First-principles data

BiMg15ScSi7O32 in Cm; r2SCAN0; net magnetic moment 0.00 μB/atom
triclinic F6 O12 W5 in P1; r2SCAN+rVV10; formation energy -2.50 eV/atom
tetragonal Be1 Cu1 In1 Mg1 Te4 in I-4; r2SCAN+rVV10; energy above competing phases 32 meV/atom; cohesive energy 3.32 eV/atom
NiBe in Pm-3m; r2SCAN; density 6.48 g/cm³; energy above competing phases -81 meV/atom; cohesive energy 4.69 eV/atom; states at Fermi level 0.45 per eV per atom; vs observed: density = 6.25 g/cm³ (B2)
NiTi(PO4)2 in Pnnm; r2SCAN+U; formation energy -2.50 eV/atom
trigonal Bi1 Cu2 S4 Sb1(11-20) in P3m1; r2SCAN+D4; ionization energy 4.68 eV
rhombohedral C18 Nb13 Yb6 in R-3, hydrogen interstitial (H_i); r2SCAN; binding energy of one added H atom 1.59 eV; volume that one added H atom takes up 0.3 Å³; change of the cell's net moment with one H atom added 0.00 μB
TaRu4Al3 in Im-3m; r2SCAN; net magnetic moment 0.00 μB/atom
Ag3F2 in Im-3m; r2SCAN+rVV10; net magnetic moment 0.00 μB/atom
monoclinic Au3 Hf2 Na1 O6 in C2/m; r2SCAN; density 10.09 g/cm³; energy above competing phases 81 meV/atom; cohesive energy 5.55 eV/atom
Cu2Ga4O7 in C2/m; r2SCAN+U+rVV10; calculated band gap 1.25 eV
Hf9W4S in P63/mmc; r2SCAN; calculated band gap 0.00 eV
rhombohedral C13 Ti3 W10(01-12) in R-3m; r2SCAN; work function 4.76 eV
tetragonal Cu1 I2 In1(103) in I-42d; r2SCAN+rVV10; surface energy 0.20 J/m2
orthorhombic Ge1 Si9 in C2221; r2SCAN+rVV10; density 2.61 g/cm³; energy above competing phases 53 meV/atom; cohesive energy 4.69 eV/atom
monoclinic O6 Pb1 Ti2 in C2/m; r2SCAN; density 6.10 g/cm³; energy above competing phases 17 meV/atom; cohesive energy 5.77 eV/atom
trigonal Au14 Ba13 Bi14 in P-3m1; r2SCAN; formation energy -0.87 eV/atom
cubic Nb2 O7 Sr2 in Fd-3m; the RPA on two polymorphs (on r2SCAN's orbitals); energy above the other structure by the RPA 85 meV per atom
cubic As1 Ni1 Sc1 in F-43m; r2SCANh; formation energy -1.14 eV/atom
wurtz-stannite Ag2CdGeS4; HSE06; calculated least direct gap 1.79 eV; calculated band gap with spin-orbit coupling 1.78 eV; vs observed: Ag2CdGeS4 (Pna21): optical gap = 2.32 eV (at an unstated temperature, by diffuse reflectance spectroscopy); Ag2CdGeS4 (Pna21): band gap = 2.32 eV (UV/vis/NIR diffuse reflectance)
orthorhombic Ge1 Si1 Ti1(010) in Cmcm; the study of adsorption in BEEF-vdW (on RPBE's structures); spread of the adsorption energy of CO over BEEF-vdW's ensemble 0.12 eV
monoclinic In1 Li1 Mg4 S6 in C2/m; HSE06; volume 17.9 Å³/atom
Zr2MoAl3 in Cmcm; r2SCAN; mean energy of a set of vacancies 2.47 eV
Cu5Al25TeS39 in P1; the study of doping limits (r2SCAN+rVV10, against HSE06's band edges); n-type doping limit below the conduction-band bottom 0.63 eV; p-type doping limit above the valence-band top 0.78 eV; lower doping limit 0.63 eV
ScMnCo in P4mm; r2SCAN; mean energy of a set of vacancies 1.44 eV
tetragonal Ag4 Bi2 Ca1 Cr16 O56 Pb1 in I4; r2SCAN; density 4.07 g/cm³; energy above competing phases 22 meV/atom; cohesive energy 4.58 eV/atom
MnInO(BO3) in Pnma; r2SCAN+U; formation energy -2.27 eV/atom
LiFeIr3Al in Amm2; r2SCAN; formation energy -0.46 eV/atom
rhombohedral Sc5Zr4C6N2HF in R3m; a learned potential, on a structure that the potential relaxed and DFT didn't; volume by a learned potential, on a structure that it relaxed and DFT didn't 12.11 Å³ per atom; formation energy by a learned potential, on a structure that it relaxed and DFT didn't -1.337 eV per atom; energy above rivals by a learned potential, on a structure that it relaxed and DFT didn't 54 meV per atom
cubic Ag1 Ru15 Ti16 in Fm-3m; r2SCAN; density 8.52 g/cm³; energy above competing phases 35 meV/atom; cohesive energy 6.14 eV/atom; states at Fermi level 0.38 per eV per atom
orthorhombic Cu3 Sb1 Se3(210) in Pnma; r2SCAN+rVV10; surface energy 0.40 J/m2
tetragonal Au1 Fe5 Pt4 in P4/nmm; r2SCAN; volume 14.1 Å³/atom